Calculated properties

| formula | symmetry | case | method | remark | result | experiment |
|---|---|---|---|---|---|---|
| V₂GeO₆ | #12 | spins alternating (010) planes | MS-B86bl | - | electronic density of states near the Fermi level (within about 0.4 eV) 0.315 states/eV per atom; largest local magnetic moment (spin contribution) 0.998 Bohr magnetons | - |
| ThCr2Si2-type BaRh₂As₂ | - | +1% uniaxial strain along [001] | LDA | - | electronic density of states near the Fermi level (within about 0.2 eV) 0.696 states/eV per atom | - |
| La₃Y₂LuO₉ | #156 | - | r2SCAN | doubtful | direction-averaged hole mass mh (harmonic mean) 4.928 m0 | - |
| InGa4P2As3 | Imm2 | - | r2SCAN | - | direction-averaged hole mass mh (harmonic mean) 0.328 m0 | - |
| PdS₂O₅ | #15 | +2.4% biaxial strain in the (010) plane, other dimensions held | PBEsol+DMFT | - | largest persistent d-electron local moment in the paramagnet 0.000 Bohr magnetons; max. d-shell μ_inst 0.793 Bohr magnetons | - |
| Co₅Ru₂ | #12 | - | PBEsol+DMFT | - | computed energy band gap 0.00 eV | - |
| NbCu₂ | #191 | - | TPSS | - | electronic density of states near the Fermi level (within about 0.2 eV) 0.311 states/eV per atom; Fermi-surface average of vF 5.430 10⁵ m/s | - |
| C₄H₈I₄Sn | #114 | - | rVV10 | - | wavenumber of the lowest-lying optical phonon at the Brillouin zone centre (negative if imaginary) 10.04 1/cm | - |
| Hf₆PtAl₂ | #189 | -0.8% uniaxial strain along [1-100] | PBEsol | - | computed energy band gap 0.00 eV | - |
| Fe₂IrRh₃Pt₃ | #8 | +1.5% biaxial strain in the (010) plane, other dimensions held | HSE06 | not the ground state | electronic density of states near the Fermi level (within about 0.2 eV) 0.545 states/eV per atom; spin polarisation in the vicinity of the Fermi level -11.98 %; largest local magnetic moment (spin contribution) 3.657 Bohr magnetons | - |
| Na₂O | #141 | - | PBEsol | - | volume 15.5 Å3/atom | Na2O (Fm-3m): volume 14.25 Å³/atom (diffraction) |
| V₂MoAl | #131 | - | PET-OMat-S (machine-learned potential) | - | volume 14.4 Å3/atom | - |
| Zr5SSe4Te5 | P3m1 | - | HSE06 | doubtful: it includes the strain energy of another functional's geometry | formation energy from the elements -1.31 eV atom⁻¹ | - |
| AgCuHgZrS₄ | #82 | - | PET-OMAD-S (machine-learned potential) | - | volume 22.1 Å3/atom | - |
| IAtCl₂ | #2 | at 1 GPa | optB88-vdW | - | computed energy band gap 0.64 eV | - |
| Ba2Bi2O5 | Ima2 | - | SCAN | doubtful: it includes the strain energy of another functional's geometry | formation energy from the elements -1.98 eV atom⁻¹ | - |
| K₂PdH₃Cl | #38 | - | LDA | - | median ħω of optical transitions 5.782 eV | - |
| CaIn₂As | #123 | - | WC | - | computed energy band gap 0.00 eV | - |
| ordered Rb₂Al₂.₅In₀.₅ | #44 | - | PBEsol | - | volume 32.4 Å3/atom | - |
| Ag3CuSe2 | R-3m | - | TPSS | - | computed direct band gap 1.252 eV | - |
| Li₃PSe₄ | #31 | -2.4% biaxial strain in the (010) plane, other dimensions held | PET-MAD-S 1.6+D3(BJ) (machine-learned potential) | - | energy difference ΔE with respect to the unstrained lattice 5.781 meV/atom; average in-plane stress (tensile positive) -1.805 GPa | - |
| Hf₃Ti₃CoSeS | #174 | - | SG4 | - | electronic density of states near the Fermi level (within about 0.2 eV) 0.613 states/eV per atom | - |
| Ca₂PN₃ | #64 | - | optPBE-vdW | - | volume 12.8 Å3/atom | - |
| Gd3Co2Zn | P4/mmm | on the lattice of Lu3Co2Zn | HSE06 | - | electronic density of states near the Fermi level (within about 0.2 eV) 0.509 states/eV per atom; spin polarisation in the vicinity of the Fermi level 11.14 %; largest local magnetic moment (spin contribution) 6.905 Bohr magnetons | - |